crystal & symmetry & system & theory & remark & result & observed \\
\hline
tetragonal YPbPS & P4/mmm, No. 123 & (001) in-plane biaxial strain of -1.5% & PBE & without LO-TO splitting & top zone-centre optical mode 219 cm^-1 & - \\
Mo4GaSe8 & F-43m & +1.6% biaxial strain in the (001) plane, other dimensions held & LDA & doubtful: the smearing may have much effect on the result & largest on-site spin moment 0.017 μ_B & - \\
hcp Fe & P63/mmc, No. 194 & - & RPBE & not the ground state; doubtful & DOS near EF (about ±0.2 eV) 1.268 states/eV per atom; average electron speed at the Fermi level 3.510 10⁵ m/s & - \\
orthorhombic Si2CO6 & C222, No. 21 & - & PBEsol & - & lowest optical-branch frequency at the BZ center (negative for an imaginary mode) -145.5 cm^-1 & - \\
hexagonal SbNbS4 & P-6m2, No. 187 & - & LDA & - & ΔHf -0.73 eV atom⁻¹ & - \\
orthorhombic VMo3Ge4Si4 & Imm2, No. 44 & - & PBE & - & average volume per atom 14.3 A^3/atom & - \\
orthorhombic AgCuPdSn & Pmm2, No. 25 & same cell size and shape as AgCuNiSn & r2SCAN & doubtful: it relaxed to a cell whose proportions differ from the given one's by over 8% & computed bandgap energy 0.00 eV & - \\
14H-SiC & P3m1 & -0.8% uniaxial strain along [11-20] & PET-MAD-S 1.6 (machine-learned potential) & - & average volume per atom 10.3 A^3/atom & unstrained SiC (P3m1): volume 10.35 Å³/atom (diffraction) \\
rhombohedral NiTi3 & R-3m, No. 166 & - & PBEsol & - & in-plane ρλ product 6.643 10⁻¹⁶ Ω m²; ρλ along the c-axis 17.12 10⁻¹⁶ Ω m² & - \\
tetragonal AgAl3 & P4/mmm, No. 123 & (001) in-plane biaxial strain of -3% & r2SCAN & without LO-TO splitting & top zone-centre optical mode 332 cm^-1 & - \\
trigonal KAlSnO4 & P31c, No. 159 & - & rSCAN & - & average volume per atom 17.3 A^3/atom & - \\
monoclinic Ge3SiO8 & C2/m, No. 12 & +2% uniaxial strain parallel to [001] & LAK & - & average volume per atom 9.1 A^3/atom & - \\
monoclinic Pb3ZrTi2O9 & Pm, No. 6 & - & PBEsol & - & cell length a 5.794 Å; lattice parameter b 3.962 Å; length of lattice vector c 8.935 Å; D_calc 7.994 g/cm^3; ⟨dNN⟩ 2.019 Å; conventional-cell β 105.3 degrees & - \\
hexagonal Li6ZnS4 & P63mc, No. 186 & - & r2SCAN & - & D_calc 2.215 g/cm^3; ⟨dNN⟩ 2.366 Å; cell length a 8.064 Å; length of lattice vector c 6.264 Å; average distance from the Li site to the atoms in its nearest-neighbour shell 2.910 Å & - \\
InGaAlP3 & Cc & - & PBE & - & ΔHf -0.42 eV atom⁻¹ & - \\
orthorhombic La2O3 & Pbcn, No. 60 & - & PET-OMat-S+D3(BJ) (machine-learned potential) & - & average volume per atom 17.0 A^3/atom & La2O3 (Ia-3): volume 18.62 Å³/atom (diffraction) \\
MoRe3S4Te4 & R3m & - & PBE & - & ΔHf -0.43 eV atom⁻¹ & - \\
PX-phase PbTiO3 & - & +2% uniaxial strain parallel to [110] & SCAN & - & computed bandgap energy 2.76 eV & - \\
hexagonal TaNb4VN6 & P-6, No. 174 & +2% uniaxial strain parallel to [1-100] & LAK & - & DOS near EF (about ±0.4 eV) 0.178 states/eV per atom & - \\
orthorhombic Zr2VRu3Si3 & Amm2, No. 38 & - & PBE & - & magnetic moment per atom 0.15 μB per atom & - \\
rhombohedral Sn5SSe4 & R-3m, No. 166 & (0001) in-plane biaxial strain of +1% & PBEsol & - & perpendicular strain ε⊥ along the (0001) normal -1.074 % & - \\
monoclinic In3Ga3NAs5 & Pm, No. 6 & - & HSE06 & doubtful: the step to a band edge, which was taken from another method's bands, may not hold here & computed bandgap energy 0.00 eV & - \\
M'-YTaO4 & P2/c, No. 13 & - & PBE & - & harmonic mean of the directional hole effective masses 1.868 m₀ & - \\
monoclinic LuLa4Sc3Si4 & C2/m, No. 12 & uniaxial [001] strain of +1%, laterally clamped & PBEsol & - & DOS near EF (about ±0.4 eV) 1.095 states/eV per atom; E_strain 0.904 meV per atom; uniaxial stress (tension positive) 1.240 GPa & - \\